r2SCAN meta-GGA predicts that CsClO₄ in No. 85 has a net spin moment of 0.0 μ_B/atom. r2SCAN+U predicts that BiCrO₄ in No. 109 has a modulus of elasticity in shear of 83 GPa and a Young's modulus E of 216 GPa. r2SCAN+rVV10 gives Au₂RuSe₃ in No. 29 a net spin moment of 0.0 μ_B/atom. r2SCAN+U predicts that ZnCo3Sb4O14 in P63 has an E_f of -1.5 eV/atom. r2SCAN+U gives Fe₂WO₆ in No. 41 an average volume per atom of 15 Å³ per atom. Measurements on Fe2WO6 (Pbcn) find a volume of 10.59 Å³/atom (diffraction). r2SCAN+rVV10 gives Cu₂Mo₂S₅ in No. 4 an average volume per atom of 18 Å³ per atom. r2SCAN+rVV10 predicts that the (201) surface plane of BNO₄ in No. 4 has an E_surf of 0.1 J/m². r2SCAN meta-GGA predicts that rhombohedral NiS has a net spin moment of 0.0 μ_B/atom. r2SCAN+U predicts that Fe₂GaVO₆ in No. 146 has an E_f of -2.0 eV/atom. r2SCAN meta-GGA gives K4LiSn2N3 in I4/mmm a largest atomic magnetic moment of 0.29 μ_B, a magnetic polarization J of 0.00 T, an absolute value of the spin polarization at E_F of 0.00 % and a FM stabilisation energy against the most favourable competing order of -8 meV per magnetic atom. r2SCAN meta-GGA predicts that BiVO4 in P21/m has an E_f of -2.0 eV/atom. r2SCAN+rVV10 predicts that In₂GeSe₅ in No. 14 has a crystallographic density D_x of 4.30 g cm⁻³, a decomposition energy (negative if stable) of 54 meV per atom and an energy of cohesion of 3.34 eV/atom. r2SCAN+rVV10 predicts that Na₁₅Nd₁₂Bi₇O₃₆ in No. 1 (remark: 4f moments left out) has a net spin moment of 0.0 μ_B/atom. HSE06 hybrid DFT predicts that CuFeO₂ in No. 92 has an average volume per atom of 14 Å³ per atom. In experiments on CuFeO2 (R-3m), the volume is 11.41 Å³/atom (diffraction). r2SCAN+rVV10 gives Zn₃Sb₂As₄ in No. 15 a net spin moment of 0.0 μ_B/atom. r2SCAN meta-GGA gives the (101) surface plane of Na₂BeSiO₄ in No. 82 (remark: may be polar) an E_surf of 1.0 J/m². r2SCAN+rVV10 gives CdGaAsO in No. 173 a crystallographic density D_x of 5.60 g cm⁻³, a decomposition energy (negative if stable) of 135 meV per atom and an energy of cohesion of 3.46 eV/atom. PBEsol+DMFT at 600 K with a fixed double counting, paramagnetic gives Mn₂Ga₂Sn₃Si₂ in No. 139 (double counting: fixed, bands: pbesol, kelvin: 600) a DMFT gap in the paramagnetic phase of 0.0 eV, a mass renormalisation factor within DMFT of 1.24, a γ_DMFT per f.u. of 17.2 mJ/(mol K²), a local magnetic moment at long times in dynamical mean-field theory of 0.31 μ_B and a largest DMFT instantaneous local moment m_inst along the spin quantisation axis of 1.84 μ_B. r2SCAN+rVV10 predicts that MgPdBi₂ in No. 156 has an E_f of -0.4 eV/atom. r2SCAN meta-GGA gives La₃WN₅ in No. 130 (spin polarisation off) an average volume per atom of 16 Å³ per atom. r2SCAN meta-GGA predicts that CsBiMoSe₅ in No. 143 has a crystallographic density D_x of 4.07 g cm⁻³, a decomposition energy (negative if stable) of 184 meV per atom and an energy of cohesion of 3.22 eV/atom. r2SCAN+rVV10 gives AgInI₂ in No. 113 a calculated E_g of 1.3 eV. r2SCAN+U+rVV10 gives Be₂Co(BO₃)₂ in No. 148 (remark: the magnetic order is undecided) a largest atomic magnetic moment of 2.65 μ_B, a magnetic polarization J of 0.35 T and a FM stabilisation energy against the most favourable competing order of 0.0 meV per magnetic atom. r2SCAN meta-GGA predicts that GaBS₃ in No. 167 has a bulk modulus B_0 of 82 GPa.